NbCrMn4 [F-43m]
functional: DFT (r2SCAN)
average volume of niobium atoms by Bader partitioning: 16.2 Å3
average volume of chromium atoms by Bader partitioning: 13.5 Å3
average volume of manganese atoms by Bader partitioning: 13.7 Å3

Na2B29 [Imm2]
functional: DFT (r2SCAN)
B 2p PDOS per atom integrated over occupied states: 2.3
normalized first moment of the occupied B 2p projected density of states about EF: -4.51 eV

Ag3GaS3 [P21/c]
functional: DFT (r2SCAN)
ΔHf: -0.38 eV atom⁻¹

Ag3Br2Cl [P3m1]
functional: r2SCAN+rVV10 shifted to the HSE06 gap
long-wavelength index of refraction: 1.95
electronic part of the relative permittivity (εel): 3.79
refractive index n (λ = 589 nm): 2.05
birefringence Δn at long wavelengths: 0.003
589 nm birefringence: 0.001
energy at which direct absorption first reaches 1 per micrometre: 2.44 eV

La12Cu5Sn [Immm]
functional: DFT (r2SCAN)
DOS at EF with SOC: 0.97 per eV per atom

MgMnVS4 [Imm2]
functional: DFT (r2SCAN)
ΔHf: -1.20 eV atom⁻¹

CoNi2AuN [P4/mmm]
functional: DFT (r2SCAN)
absolute value of the nuclear quadrupole coupling constant of nickel: 20.1 MHz
highest NQR transition frequency for Ni: 10.6 MHz
principal EFG component Vzz at the N site: -1.32 ×10²¹ V/m²
EFG asymmetry parameter η at the N site: 0.00
absolute value of the nuclear quadrupole coupling constant of nitrogen: 0.653 MHz
highest NQR transition frequency for N: 0.490 MHz

Au4Zn3 [I4/mmm]
functional: DFT (r2SCAN)
DOS at EF with SOC: 0.28 per eV per atom

TlOs(SO4)2 [C2/m]
functional: DFT (r2SCAN)
calculated electronic band gap: 0.84 eV

Y2RuIrZn [Imm2]
functional: DFT (r2SCAN)
principal EFG component Vzz at the Zn site: 9.87 ×10²¹ V/m²
EFG asymmetry parameter η at the Zn site: 0.47
absolute value of the nuclear quadrupole coupling constant of zinc: 29.1 MHz
highest NQR transition frequency for Zn: 8.39 MHz

Y4GeAs3 [Pm-3m]
functional: DFT (r2SCAN)
elastic stiffness C11: 180 GPa
elastic stiffness C12: 28.1 GPa
elastic stiffness C44: 34.2 GPa

epsilon-Cu3Sn [Pmmn]
functional: DFT (r2SCAN)
cell volume per atom: 14.0 Å³/atom
measured: volume = 14.05 Å³/atom (diffraction)